DFT-PBE predicts that the (010) surface of lanthanum tantalate (space group Cmc21) (film 7.5 angstroms in thickness) has an ionization potential of 6.31 eV. RPBE predicts that ordered Cd0.2Zn0.8S (space group R3m) has an effective mass of electrons of 0.19 mₑ. DFT (r2SCAN) predicts that ordered Mg0.5Zn0.5Se (space group R-3m) has an atomic volume of 19.7 Å^3/atom. HSE06@PBE gives the (10-10) surface of cinnabar-type mercury telluride (film 15.1 angstroms in thickness) a computed bandgap of 1.38 eV. As measured, bulk HgTe (zincblende, F-43m) has a band gap of 0.0 eV (298 K, zero-gap, direct). DFT-PBE gives the (101) surface of CoIrSi4 (space group P4/mmm) (film 9.6 angstroms in thickness) a surface formation energy of 1.21 J/m2. DFT (LDA) predicts that the (100) surface of zirconium silicon sulfide (space group P4/nmm) (film 5.3 angstroms in thickness) has a vacuum work function of 4.60 eV. AM05 predicts that the (11-20) surface of C2NbSi (space group R3m) (film 6.4 angstroms in thickness) has an ionization potential of 3.88 eV. hybrid DFT (HSE06) gives Sc substituting for Lu in LuO3Y (space group P3m1) (1 out of 6) a computed largest energy gap near the Fermi level of 5.872 eV and a computed energy gap between occupied and unoccupied states of 5.872 eV. r²SCAN+D3(BJ) predicts that MoSTe (space group R3m) has an atomic volume of 21.1 Å^3/atom. hybrid DFT (HSE06) predicts that In substituting for Pt in a sheet of platinum diselenide (with 8.33% indium) has an E_vac − E_CBM of 5.93 eV. vdW-DF2 gives nickel monosilicide (space group Pmmn) (remark: doubtful: it relaxed to a cell whose proportions differ from the given one's by over 8%) an enthalpy of formation of -0.15 eV per atom. Measurements on NiSi (Pnma) find a formation enthalpy of -89.6 kJ/mol (298 K). MACE-MPA-0 (machine-learned potential) predicts that Bi substituting for Sn (next to 3 S and 3 Se) in Sn4S5Se3 (space group R3m) (1 in 8) has a substitutional energy of 0.62 eV. LDA (VWN) gives the (001) surface of manganese sulfide (space group Fm-3m) (film 7.4 angstroms in thickness) (remark: not the ground state; doubtful: it includes the strain energy of another functional's geometry) a surface formation energy of 0.78 J/m2. PBE+D3(BJ) predicts that an ultrathin sheet of Bi2Te3-type indium(III) telluride (1-layer-thick film) has a DOS near E_F (about ±0.2 eV) of 0.396 states/eV per atom. DFT-PBEsol predicts that Sb substituting for Sn in Au5Sn (space group R32) (1 out of 4) (remark: doubtful) has a substitutional energy of 0.40 eV. DFT (r2SCAN) predicts that Al11GaMo3Ti3 (space group Cm) (pair in the middle configuration) (remark: doubtful: the cells may differ in a second way, such as a distortion that only some of them made, so their differences needn't come from the stated change) has a DOS near E_F (about ±0.4 eV) of 0.552 states/eV per atom. DFT (LDA) gives Ge2SeSnTe2 (space group P3m1) a VRH shear modulus G of 31.65 GPa, a Young's modulus E in the Hill approximation of 77.23 GPa, an elastic constant C11 of 104.8 GPa, an elastic constant C12 of 22.69 GPa and an elastic constant C13 of 28.86 GPa. DFT-PBEsol gives Y2AlGaO6 (space group R3) an elastic constant C44 of 88.37 GPa, a maximum phonon frequency at Γ (simulation cell) of 722.4 cm-1, a Poisson's ratio (Voigt–Reuss–Hill average) of 0.259, a polycrystalline longitudinal elastic wave velocity v_l of 6.766 km/s, a v_t (polycrystal) of 3.857 km/s and a Debye temperature derived from elastic moduli of 581.0 K. rigid-ion Morse (force field) predicts that Ni3O8SiTiZn (space group R3m) has a K_0 of 178 GPa. PBE+D4 predicts that the (110) surface of NaCl-type lutetium monoselenide (film 11.9 angstroms in thickness) has a DOS near E_F (about ±0.2 eV) of 0.540 states/eV per atom. GLLB-SC predicts that a sheet of monoclinic GaTe (space group C2/m) (1 layer) has a computed smallest valence-to-conduction band gap at the same k-point of 2.332 eV. Experimentally, GaTe (C2/m) has a band gap of 1.67 eV (nanostructure, 4 layers, room-temperature photoluminescence peak). revPBE gives a neutral H interstitial in hafnium carbide (space group P63mc) (C-rich case, periodic cell with 32 atoms) (remark: doubtful: it includes the strain energy of another functional's geometry) an E_f of 0.40 eV. DFT-PBE predicts that the (010) surface of Ba3Al2Si2 (space group Immm) (10.2 Å film) has a DOS near E_F (about ±0.2 eV) of 0.727 states/eV per atom. MACE-MPA-0 (machine-learned potential) gives the (001) surface of Cu3Ni2 (space group C2/m) (film 8.0 angstroms in thickness) a surface formation energy of 2.19 J/m2.